First-principles data

| compound | symmetry | case | method | remark | result | experiment |
|---|---|---|---|---|---|---|
| InGa2Al3N6 | #156 | biaxially strained by -1.6% in the (11-20) plane | MACE-MPA-0 (machine-learned potential) | - | volume per atom 11.6 Å3/atom | - |
| In8Te2Se5S | - | sheet, +3% uniaxial strain in its plane, at right angles to a shortest lattice vector, other dimensions held | HSE06@PBE | - | calculated minimum direct band gap 2.034 eV | - |
| Tl2BiAsSnS6 | #143 | - | SCAN | doubtful: it includes the strain energy of another functional's geometry | formation energy -0.36 eV atom⁻¹ | - |
| SrLa2ZrO6 | #14 | - | PBEsol | - | formation energy -3.33 eV atom⁻¹ | - |
| Ag3In | #164 | biaxially strained by +1.2% in the (0001) plane | PET-OMat-S (machine-learned potential) | - | volume per atom 19.8 Å3/atom | unstrained Ag3In (Pm-3m): volume 17.79 Å³/atom (diffraction) |
| Co5Ni | #10 | - | WC | - | density of electronic states g(E) within roughly 0.2 eV on either side of the Fermi level 1.084 states/eV per atom; spin polarization ratio near the Fermi energy -71.51 %; highest spin moment of any atom 1.699 μB | - |
| Sn3GeSi2N8 | #6 | at 6 gigapascals | HSE06@PBE | doubtful: the cell may not be fully relaxed | calculated band-gap energy 2.66 eV | - |
| Al4B4N4As3P | #187 | - | PBE+D3(BJ) | - | volume per atom 14.7 Å3/atom | - |
| 2H-Ag | - | biaxially strained by -2% in the (0001) plane | SCC-DFTB (tight binding) | - | density of electronic states g(E) within roughly 0.2 eV on either side of the Fermi level 0.342 states/eV per atom; avg. Fermi velocity vF 11.59 10⁵ m/s; strain energy Es 6.105 meV/atom; mean in-plane stress σ∥ (positive = tensile) -2.277 GPa | - |
| rock-salt CaTe | #225 | under uniaxial strain of -2% in the [001] direction | GW (G₀W₀@PBE) | - | calculated minimum direct band gap 3.846 eV | - |
| Al6N3P2As | #156 | - | r²SCAN | - | volume per atom 15.3 Å3/atom | - |
| Ga3B3N5As | #156 | - | rev-vdW-DF2 | - | volume per atom 10.1 Å3/atom | - |
| WMoSe2Te2 | #187 | - | PBEsol | - | electron band mass 0.70 m0 | - |
| Li7TaO6 | #146 | under uniaxial strain of -1% in the [0001] direction | vdW-DF2 | - | calculated minimum direct band gap 4.799 eV | - |
| MgZrOs2C4 | P4mm | -1% biaxial strain in the (110) plane | PBE | - | density of electronic states g(E) within roughly 0.2 eV on either side of the Fermi level 0.499 states/eV per atom; strain energy Es 2.079 meV/atom; mean in-plane stress σ∥ (positive = tensile) -2.653 GPa | - |
| Ge6SeTe5 | #8 | - | HSE06@PBE | - | calculated minimum direct band gap 1.012 eV | - |
| Y3Al2BN6 | #156 | - | AM05 | - | harmonic mean of the directional hole effective masses 2.444 m0 | - |
| HfZrTi2Se8 | #21 | - | PET-OMat-S+D3(BJ) (machine-learned potential) | - | formation energy -1.02 eV atom⁻¹ | - |
| SrMgS2 | R-3m | - | LAK | - | electron band mass 0.47 m0 | - |
| Sc2InAlN4 | #47 | at 20 gigapascals | LDA | - | harmonic mean of the directional hole effective masses 0.454 m0 | - |
| LaScO3 | #11 | - | MACE-MPA-0 (machine-learned potential) | - | bulk modulus 96 GPa | - |
| Bi4Sb2Te9 | #12 | (001) plane strained biaxially by +4.5%, remaining dimensions unchanged | PBE+D3(BJ) | - | strain energy Es 35.22 meV/atom; mean in-plane stress σ∥ (positive = tensile) 3.442 GPa | - |
| Si2NbTa2C5 | #44 | - | PET-OMAD-S (machine-learned potential) | - | volume per atom 10.1 Å3/atom | - |
| FeSiAs | #216 | - | PBE | without LO-TO splitting | highest phonon wavenumber at q = 0 (without LO–TO splitting) 258 cm^-1 | - |
| 21R-SiC | R3m | +0.75% uniaxial strain along [0001] | PBE | - | electron band mass 0.52 m0 | unstrained SiC (phase not stated): electron mass 0.6 m_e (mean value) |
| SrCdS2O8 | #38 | - | SevenNet-l3i5 (machine-learned potential) | - | volume per atom 14.0 Å3/atom | - |
| InAuAl2P4 | #25 | under uniaxial strain of -1.6% in the [010] direction | MACE-MPA-0 (machine-learned potential) | - | volume per atom 22.1 Å3/atom | - |
| YNbO4 | #115 | - | revPBE | - | volume per atom 12.1 Å3/atom | YNbO4 (C2/c): volume 12.22 Å³/atom (diffraction) |
| BaNCOCl | P21/m | - | PBEsol | doubtful: it includes the strain energy of another functional's geometry | formation energy -1.61 eV atom⁻¹ | - |
| NbSi2C3 | #156 | - | SevenNet-0 (machine-learned potential) | - | formation energy -0.15 eV atom⁻¹ | - |
| PbZnSe2 | #166 | at 1 gigapascals | LDA | - | density of electronic states g(E) within roughly 0.2 eV on either side of the Fermi level 0.061 states/eV per atom | - |
| Pt2SiGe3 | #8 | lattice parameters set to Sn2SiGe3 values | PBEsol | - | mean NN distance 2.487 Å; average Pt-site bond length (4 nearest neighbors) 2.495 Å | - |